Simulation summary

Within r²SCAN, O$_3$TiV (space group R3c) (remark: doubtful) is found to have a mean atomic volume of 10 Å^3/atom.

demicheleite-(Cl) (BiClS) (space group Pnma) (+4.5% uniaxial strain along [001]) was studied in PBE+D3(BJ), where its mean atomic volume equals 26 Å^3/atom. When unstrained BiClS (Pnma) is measured, the volume is 25.79 Å³/atom (diffraction).